Calculated properties

## Rb2Mg2SbBi (space group #99)
PBE results
remark: doubtful
mean electronic relative permittivity: 9.327

## Ga3B3N5As (space group #156), (0001)-plane biaxial strain: -0.75%
rev-vdW-DF2 results
density of states within about 0.4 eV of the Fermi level: 0.128 states/eV per atom
energy relative to the unstrained cell: 1.734 meV/atom
mean in-plane stress, positive in tension: -3.390 GPa

## hafnium zirconium oxide HfZrO4 (space group #4), (001)-plane biaxial strain: -2.4%
PBEsol results
energy relative to the unstrained cell: 18.18 meV/atom
mean in-plane stress, positive in tension: -10.43 GPa

## Y4As2Te3 (space group P-6m2)
PBEsol results
energy of formation: -0.97 eV/atom

## SiO2 (space group #33), (001)-plane biaxial strain: +3%
non-SCC DFTB (tight binding) results
volume: 14.7 Å³/atom
measured: unstrained SiO2 (P3221): volume = 12.56 Å³/atom (diffraction)

## Ga2PBi (space group #160), -3% axial strain along [0001] at fixed cross-section
SevenNet-l3i5 (machine-learned potential) results
energy relative to the unstrained cell: 6.803 meV/atom
uniaxial stress, positive in tension: -2.864 GPa

## CuGaTi2O6 (space group P4/mmm)
LDA results
density of states at the Fermi level: 0.659 states/eV per atom
largest spin moment on one atom: 0.000 μB

## Eu-Zn-Al compound Eu2ZnAl3 (space group #166)
WC results
largest spin moment on one atom: 7.062 μB

## scandium indium nitride ScInN2 (space group #31), +0.8% uniaxial strain parallel to [001]
LDA results
calculated smallest direct gap: 1.558 eV

## Ta-Co-Al compound TaCo2Al (space group #123), FM state
PBEsol results
lattice constant a: 4.167 Å
lattice constant c: 2.941 Å
density: 10.60 g/cm³
mean distance to the nearest neighbour: 2.550 Å

## barium strontium oxide Ba3SrO4 (space group #221), +3% uniaxial strain parallel to [001]
PBE results
remark: doubtful
energy relative to the unstrained cell: 4.904 meV/atom

## magnesium cadmium zinc oxide Mg3CdZn2O6 (space group #8), (001)-plane biaxial strain: -1.2%
PBEsol+D3 results
energy relative to the unstrained cell: 1.780 meV/atom
mean in-plane stress, positive in tension: -1.923 GPa

## AlB5N6 (space group #187), P = 2 GPa
LDA results
volume: 9.1 Å³/atom

## cubic LaTiO3, P = 4 GPa
LDA results
volume: 11.5 Å³/atom
measured: LaTiO3 (Pm-3m) at ambient pressure: volume = 12.05 Å³/atom (diffraction)

## CaMn2SbBi (space group #156)
PET-OMat-S (machine-learned potential) results
shear modulus (Hill average): 13.96 GPa
Young's modulus (Hill average): 36.38 GPa
elastic constant C11: 56.58 GPa
elastic constant C12: 20.81 GPa
elastic constant C13: 16.60 GPa
elastic constant C33: 56.24 GPa

## indium niobium oxide InNbO4 (space group #65)
PBE results
calculated band gap: 2.06 eV

## barium strontium titanium oxide BaSrTi2O6 (space group #107)
mBJ results
remark: doubtful: the cell's symmetry or starting geometry may have kept it from a lower structure
calculated smallest direct gap: 2.780 eV
measured: BaSrTi2O6 (alloy, Pm-3m): smallest direct gap = 3.96 eV (film, optical transmittance)

## Ag-Cu-Sn compound Ag2CuSn (space group #31), P = 10 GPa
PBEsol results
longest distance from Sn to its first shell of neighbours: 2.895 Å
change in volume: -7.231 %

## Mo-Ag compound MoAg (space group #65), +2% axial strain along [001] at fixed cross-section
PBE results
mean distance to the nearest neighbour: 2.663 Å
shortest distance from Mo to its first shell of neighbours: 2.663 Å
longest distance from Mo to its first shell of neighbours: 3.363 Å

## KLaHfTiO6 (space group #216), P = 12 GPa
HSE06 results
calculated smallest direct gap: 4.043 eV

## GaB2P3 (space group #156)
HSE06@PBE results
calculated smallest direct gap: 1.994 eV

## beryllium zinc fluoride Be2ZnF6 (space group #21), (001)-plane biaxial strain: +0.8%
PBEsol results
calculated smallest direct gap: 6.044 eV

## rutile VO2, (001)-plane biaxial strain: -1%
PBEsol results
density of states within about 0.2 eV of the Fermi level: 0.498 states/eV per atom
spin polarisation near the Fermi level: 87.63 %
largest spin moment on one atom: 1.023 μB
energy relative to the unstrained cell: 2.921 meV/atom
mean in-plane stress, positive in tension: -4.620 GPa

## LiLaCdSb2 (space group Pmmm), at 5 GPa
PBEsol results
density of states within about 0.2 eV of the Fermi level: 0.368 states/eV per atom